formula; symmetry; case; experiment; functional; remark; result
GeSiN2O; Cm; Cl(O) defect (next to 2 Ge), 1 of 6 replaced; -; WC; doubtful; "total spin moment per cell 0.184 μ_B; highest spin moment of any atom 0.036 μ_B"
CoMnGe2 (100); C2/m; 5.5 Å thick; -; vdW-DF-cx; -; "electronic density of states near the Fermi level (within about 0.2 eV) 0.622 states/eV per atom; spin polarization near the Fermi level -26.29 %; highest spin moment of any atom 3.240 μ_B"
Ti2NbN3; Immm; -; -; PBE; -; electronic density of states near the Fermi level (within about 0.4 eV) 0.443 states/eV per atom
PbZnPd6; P4/mmm; Cd(Pb) defect, 1 of 4 replaced; -; r2SCAN; -; electronic density of states near the Fermi level (within about 0.4 eV) 0.791 states/eV per atom
GaAlSr6N6; P-6; Va(N)⁰ defect (next to 1 Ga), 28 atoms per supercell, pure elements as reference; -; SevenNet-0+D3(BJ) (machine-learned potential); -; E_form 1.2 eV
HfSi5N8; I-4; Va(N)⁰ defect (next to 2 Si), 28 atoms per supercell; -; r2SCAN; -; "total spin moment per cell 0.999 μ_B; highest spin moment of any atom 0.179 μ_B"
MnCo; P-6m2; (11-20) surface, 6.1 Å film; -; r2SCAN; doubtful; E_surf 3.7 J m⁻²
YAlO3 (yttrium orthoaluminate); R-3c; (11-20) facet, 8.0 Å thick; -; BLYP; -; valence band maximum below the vacuum level 6.1 eV
MnNbB2 (010); Amm2; 9.6 Å thick; -; PET-OMat-S (machine-learned potential); -; E_surf 3.2 J m⁻²
Ge4H; -; 2D sheet, outermost H replaced by Br; -; r2SCAN; -; calculated energy band gap 0.2 eV
YCe2O3; P-3m1; -; -; PBEsol; -; "unit-cell parameter a 3.419 angstrom; c 8.525 angstrom"
CrSi2; I4/mmm; (110) surface, 10.9 Å film; CrSi2 (P6222): work function 3.7 eV; PBE; doubtful; E_vac − EF 4.2 eV
Al4As3P; Pm; -; -; HSE06; doubtful: it includes the strain energy of another functional's geometry; ΔH_mix relative to AlP (R-3m) and AlAs (R-3m) 10.07 meV/atom
GeSi2C2Sn; P3m1; -; -; MACE-MPA-0 (machine-learned potential); -; atomic volume 16 A^3/atom
cubic strontium chloride; -; Ag(Sr) defect, 1 of 8 replaced; -; r2SCAN; -; "unit-cell parameter a 6.943 angstrom; avg. dopant–NN distance (8 neighbors) 2.935 angstrom; volume change per atom -2.301 %"
HfSnS2Se2; Pm; sheet, 3 layers; -; PBE+D3(BJ); -; "mean NN distance 2.582 angstrom; geometric thickness (center to center of the outermost atoms) 15.09 angstrom; mean interlayer distance 5.992 angstrom"
Ta2Nb2AsP3; C2; Si substituting for P (next to 4 Nb and 2 Ta), 16.7% Si; -; PBE; doubtful; electronic density of states near the Fermi level (within about 0.4 eV) 0.322 states/eV per atom
perovskite calcium ruthenium trioxide (100); -; 8.3 Å thick; -; PBEsol; doubtful; electronic density of states near the Fermi level (within about 0.2 eV) 0.570 states/eV per atom
beta-quartz germania; -; -; GeO2 (P42/mnm): volume 9.26 Å³/atom (diffraction); MACE-MPA-0 (machine-learned potential); -; atomic volume 17 A^3/atom
Mg4S3Te (11-20); P3m1; 10.4 Å thick; -; PBEsol; -; electron affinity χ 3.2 eV
Na2Te; Fm-3m; neutral Na vacancy, 24-atom cell; -; PBE+D3(BJ); -; "total spin moment per cell 0.973 μ_B; highest spin moment of any atom 0.084 μ_B"
BC8 germanium (110); -; 4.9 Å slab, dangling bonds saturated with H; -; PBEsol; -; electron affinity χ 3.4 eV
ZnSnP2 (zinc tin phosphide); P-4m2; Si(P) defect, 1 of 16 replaced; -; PBEsol; doubtful: it includes the strain energy of another functional's geometry; substitution energy E_sub 1.4 eV
Bi5SbTe9; Cm; sheet, 2 layers; -; PBE+D3(BJ); -; valence band maximum below the vacuum level 4.9 eV